Computed values

crystal	space group	theory	result	experiment
CuBaTe2O7	Ama2	r²SCAN	V/N 14.1 Å^3/atom	volume = 13.85 Å³/atom (diffraction)
Li2PbO3 (lithium metaplumbate)	C2/c	diffusion Monte Carlo on cohesion (with LDA's fixed nodes)	diffusion Monte Carlo cohesive energy 4.06 eV/atom	-